{"compound": "monoclinic Fe3Co3Ni2", "space_group": "P2/c", "system": "2 + 2 superlattice", "method": "PET-OMat-S (machine-learned potential)", "volume [A^3/atom]": 11}
{"compound": "3R-niobium diselenide", "method": "r2SCAN+D3(BJ)", "volume [A^3/atom]": 22, "experimental value": "volume = 21.62 Å³/atom (diffraction)"}
{"compound": "rhombohedral RbAlBiH", "space_group": "R3m", "method": "PBEsol", "volume [A^3/atom]": 28}
{"compound": "monoclinic CaMgSn2O6", "space_group": "C2/m", "system": "2 + 2 superlattice", "method": "HSE06", "volume [A^3/atom]": 12}
{"compound": "tetragonal MoCoRhGa", "space_group": "P4/nmm", "system": "1 + 1 superlattice", "method": "PBEsol", "volume [A^3/atom]": 13}
{"compound": "monoclinic CuNiZn2Ge", "space_group": "P2/c", "system": "2 + 2 superlattice", "method": "r2SCAN", "volume [A^3/atom]": 14}
{"compound": "trigonal Pd2Pt2SiGe", "space_group": "P3m1", "system": "1 + 1 superlattice", "method": "r2SCAN", "volume [A^3/atom]": 16}
{"compound": "Cd2OTe", "space_group": "I-42d", "method": "r2SCAN", "volume [A^3/atom]": 24}
{"compound": "orthorhombic yttrium diselenide", "space_group": "Immm", "method": "revTPSS", "volume [A^3/atom]": 24}
{"compound": "monoclinic TaAsP", "space_group": "Cm", "method": "N12", "volume [A^3/atom]": 16}
{"compound": "antiperovskite Lu3AlC", "space_group": "Pm-3m", "method": "PBEsol", "volume [A^3/atom]": 21}
{"compound": "LiNbO3-type zinc metastannate", "method": "r2SCAN", "volume [A^3/atom]": 11}
{"compound": "rhombohedral SbGaSe2Te", "space_group": "R3m", "method": "rev-vdW-DF2", "volume [A^3/atom]": 29}
{"compound": "tetragonal YErPd2As2P2", "space_group": "P4mm", "system": "1 + 1 superlattice", "method": "MACE-MPA-0 (machine-learned potential)", "volume [A^3/atom]": 19}
{"compound": "cubic dititanium carbide", "method": "r2SCAN", "volume [A^3/atom]": 13}
{"compound": "tetragonal TaVMo2Mn2Ge2", "space_group": "P-4m2", "system": "1 + 1 superlattice", "method": "PET-OMat-S (machine-learned potential)", "volume [A^3/atom]": 14}
{"compound": "YScAu2Cd2", "space_group": "P4mm", "system": "2 + 2 superlattice", "method": "r2SCAN", "volume [A^3/atom]": 21}
{"compound": "monoclinic CoIr2PdGe4", "space_group": "Pm", "method": "PBEsol", "volume [A^3/atom]": 15}
{"compound": "BaPbZn2Sb2F2", "space_group": "P4mm", "system": "1 + 1 superlattice", "method": "vdW-DF-C09", "volume [A^3/atom]": 22}
{"compound": "trigonal LaZrCo2Ge2", "space_group": "P-3m1", "method": "MACE-MPA-0 (machine-learned potential)", "volume [A^3/atom]": 19}
{"compound": "orthorhombic RbTlF2", "space_group": "Pmma", "system": "4 + 4 superlattice", "method": "rev-vdW-DF2", "volume [A^3/atom]": 23}
{"compound": "Ba2CrWNi2As4", "space_group": "C222", "system": "2 + 2 superlattice", "method": "PBEsol", "volume [A^3/atom]": 20}
{"compound": "YNi4In", "space_group": "F-43m", "method": "r2SCAN", "volume [A^3/atom]": 14}
{"compound": "monoclinic Ba4Sb2Sn2AsP", "space_group": "Pm", "system": "1 + 1 superlattice", "method": "SevenNet-0 (machine-learned potential)", "volume [A^3/atom]": 39}
{"compound": "tetragonal ordered Cd0.5Hg0.5Se", "space_group": "P4/mmm", "system": "1 + 1 superlattice", "method": "CHGNet 0.3.0 (machine-learned potential)", "volume [A^3/atom]": 24}
{"compound": "ZrI2Cl", "space_group": "Ama2", "method": "rev-vdW-DF2", "volume [A^3/atom]": 35}
{"compound": "TaTiSi2", "space_group": "Pmc21", "system": "2 + 2 superlattice", "method": "MACE-MPA-0 (machine-learned potential)", "volume [A^3/atom]": 15}
{"compound": "tetragonal V4MnCrAl2", "space_group": "P-4m2", "system": "1 + 1 superlattice", "method": "r2SCAN", "volume [A^3/atom]": 13}
{"compound": "trigonal Mn6O", "space_group": "P-31m", "method": "PBEsol", "volume [A^3/atom]": 10}
{"compound": "monoclinic Cu2C2N2SeS", "space_group": "Pm", "system": "3 + 3 superlattice", "method": "HSE06", "volume [A^3/atom]": 19}
{"compound": "orthorhombic Y2NiRh", "space_group": "Pmmn", "system": "2 + 2 superlattice", "method": "HSE06", "volume [A^3/atom]": 22}
{"compound": "rhombohedral Hf2GaC", "space_group": "R3m", "method": "HSE06", "volume [A^3/atom]": 16}